## yttrium platinum telluride (Y2PtTe) in R3m, rhombohedral
PBEsol results
volume: 26.4 Å³ per atom

## Rb2CdF2I2 in I4/mmm, tetragonal, biaxially strained by -1.5% in the (001) plane, cell otherwise fixed
HSE06 results
theoretical band gap: 3.61 eV

## Cd6Se3TeS2 in P31m
PET-MAD-S 1.6 (machine-learned potential) results
transverse speed of sound in a polycrystal: 1.640 km/s
elastic Debye temperature: 180.0 K

## Ag9Pt intermetallic in P4/mmm, tetragonal
PBEsol results
bulk modulus: 131 GPa

## SrPd2Sn2 intermetallic in P-1, triclinic
HSE06 results
volume: 23.9 Å³ per atom

## SrCu2In2 in I4/mmm, on the lattice of SrIr2In2
r2SCAN results
density of states within about 0.2 eV of the Fermi level: 0.470 states/eV per atom
Drude plasma energy (mean over directions): 5.997 eV
Drude plasma energy (in the basal plane): 6.393 eV
Drude plasma energy (along c): 5.114 eV
resistivity times mean free path, ρλ (mean over directions): 11.64 10⁻¹⁶ Ω m²
resistivity times mean free path, ρλ (in the basal plane): 10.20 10⁻¹⁶ Ω m²

## TiW2C2 in Immm, on the lattice of TiNb2C2
r2SCAN results
mean distance to the nearest neighbour: 2.142 Å
mean distance from the W site to its 4 nearest neighbours: 2.167 Å

## zinc molybdenum oxide (ZnMoO4) in P21/c, monoclinic, biaxial ε∥ = -1%, (001) plane
r2SCAN results
longest distance from Mo to its first shell of neighbours: 1.761 Å
strain normal to the (001) plane: 1.105 %

## magnesium cadmium zinc selenide (Mg2Cd2ZnSe5) in Imm2, orthorhombic
HLE17 results
theoretical smallest direct gap: 2.309 eV

## Y3LuCo4 intermetallic in Cm, monoclinic
r2SCAN results
lattice constant a: 8.187 Å
lattice constant b: 7.683 Å
lattice constant c: 5.406 Å
density: 7.146 g/cm³
mean distance to the nearest neighbour: 2.517 Å
β of the conventional cell: 112.2 °

## vanadium nickel carbide (VNiC) in P-62m, hexagonal
PBEsol+DMFT results
largest lasting moment of a d shell in the paramagnet: 0.313 μB
largest instantaneous moment of a d shell: 1.823 μB
mass enhancement of the quasiparticles: 1.353

## MgAgInAl in Cm
LDA results
volume: 20.3 Å³ per atom

## MnPdNi2 in C2/m
AM05 results
density of states within about 0.4 eV of the Fermi level: 1.173 states/eV per atom
spin polarisation near the Fermi level: -1.65 %
largest spin moment on one atom: 3.441 μB

## TeSe2 in C2, monoclinic
r2SCAN+D3(BJ) results
lattice constant a: 7.647 Å
lattice constant b: 4.272 Å
lattice constant c: 5.329 Å
density: 5.448 g/cm³
mean distance to the nearest neighbour: 2.481 Å
mean distance from Te to its 2 nearest neighbours: 2.601 Å

## manganese mercury telluride (Mn3HgTe4) in P1, triclinic, -3% [010] uniaxial strain
PET-OMat-S (machine-learned potential) results
highest zone-centre vibration of the computed cell: 180.6 cm⁻¹

## scandium orthotantalate (ScTaO4) in I-4m2, tetragonal, -0.75% [001] uniaxial strain
OFR2 results
volume: 13.1 Å³ per atom

## V3Ru intermetallic in Immm, orthorhombic
r2SCAN+SOC results
volume: 13.2 Å³ per atom

## NbAuAl in P63/mmc
OFR2 results
energy of formation: -0.31 eV per atom

## magnesium aluminum tin oxide (MgAl2SnO6) in R3, rhombohedral, biaxial ε∥ = +1%, (0001) plane
MACE-MPA-0 (machine-learned potential) results
energy relative to the unstrained cell: 2.619 meV/atom
mean in-plane stress, positive in tension: 4.122 GPa

## monoclinic β-molybdic anhydride
PBEsol results
density: 4.457 g/cm³
mean distance to the nearest neighbour: 1.758 Å
lattice constant a: 5.292 Å
lattice constant b: 5.204 Å
lattice constant c: 7.791 Å
β of the conventional cell: 91.27 °
experimental value: MoO3 (Pnma): density 4.69 g/cm³ (298 K)

## LiSi2P3 in Imm2, orthorhombic, shear strain of +1.5% between the [001] and [100] directions
r2SCAN results
theoretical band gap: 0.36 eV

## TaPt in Pmma
r2SCAN results
density: 19.28 g/cm³
mean distance to the nearest neighbour: 2.789 Å
lattice constant a: 4.646 Å
lattice constant b: 2.789 Å
lattice constant c: 4.999 Å
mean distance from the Ta site to its 12 nearest neighbours: 2.844 Å

## MgCd3At8 in I-42m, tetragonal
LDA results
hole mass (harmonic mean over directions): 0.385 m_e
energy of mixing from MgAt2 and CdAt2 in the P42/nmc structure: -0.628 meV/atom

## zincite (zinc monoxide), biaxial ε∥ = -0.8%, (10-10) plane
LDA results
volume: 11.1 Å³ per atom
experimental value: unstrained ZnO (P63mc): volume 11.90 Å³/atom (293 K, diffraction)